* ZnAlSbTe (space group R3m), (11-20) facet: HSE06, as a correction to r2SCAN+rVV10 IP_HSE06 5.30 eV, hybrid-functional (HSE06) electron affinity at the most stable facet 3.14 eV
* Mg3TeSe2 (space group P-3m1), (01-11) facet: r2SCAN+rVV10 surface energy γ 0.53 J/m^2
* Ba2Ir3O8 (space group C2/m), (110) surface: r2SCAN surface energy γ 0.80 J/m^2
* intermetallic La3Pd4 (space group R-3), (10-10) facet: r2SCAN electron work function 2.75 eV
* NaCdAsO4 (space group Pnma): r2SCAN crystallographic density D_x 4.75 g cm⁻³, formation energy ΔE_cp relative to the most competing phases -55 meV per atom, E_coh per atom 3.99 eV per atom
* Zn16O15N (space group Cm): B3LYP crystallographic density D_x 5.48 g cm⁻³, formation energy ΔE_cp relative to the most competing phases 58 meV per atom
* Cd4GeS6 (space group Cc): r2SCAN average volume per atom 23.8 Å^3/atom [measured: volume 23.09 Å³/atom (diffraction)]
* silver cadmium indium sulfide (AgCdInS3) (space group I-42d), elements: metals: r2SCAN formation energy E_f of the most favorable swap defect between two different elements 0.27 eV
* beryllium iron oxide (Be31FeO32) (space group Fmm2): r2SCAN (remark: the magnetic order is undecided) net magnetization 0.06 μB per atom
* RbPbBr3 (space group Cmcm), (021) surface: r2SCAN+rVV10 surface energy γ 0.29 J/m^2
* AlGeTe (space group R-3m): the study of doping limits (r2SCAN+rVV10, against HSE06's band edges) E_pin(p-type) − E_VBM -0.66 eV
* scandium oxide (Sc20O19) (space group I4/m), (120) facet: r2SCAN (remark: on (120), next to Sc) energy barrier for NH3 dissociation from the molecularly adsorbed state (r²SCAN) 0.72 eV, r2SCAN energy of NH3 fragments coadsorbed on neighboring sites -2.50 eV, E_TS for NH3 dissociation in r2SCAN -0.413 eV
* KGd(CO3)2 (space group C2/c), (001) facet: r2SCAN surface energy γ 0.41 J/m^2
* MnGe (space group P213): r2SCAN net magnetization 0.00 μB per atom [measured: saturation moment per atom 0.95 μB (B20, in a saturating field, 5 K, approximate; field-induced technical saturation above about 13 T, helimagnet, magnetization curves)]
* niobium nitride (Nb2N) (space group Pnma), spin-unpolarized: r2SCAN ΔE_f -0.98 eV per atom [measured: Nb2N (phase not stated): formation enthalpy -61.1 kcal/mol, or -0.883 eV/atom (298 K)]
* strontium tungsten oxide (Sr3WO6) (space group P2_1/c), spin-unpolarized: r2SCANh theoretical direct band gap 4.43 eV, crystallographic density D_x 6.34 g cm⁻³